Simulation summary

compound, symmetry, case, method, theoretical minimum direct band gap [eV], harmonic mean of the directional hole effective masses [m₀], axial stress under uniaxial loading (tensile positive) [GPa], experiment
1T-hafnium diselenide, No. 164, "+4.5% [1-100] uniaxial strain, lateral dimensions fixed", HSE06+D3, 1.985, 0.271, 4.899, "unstrained HfSe2 (1T, P-3m1): smallest direct gap = 2.02 eV (reflectivity)"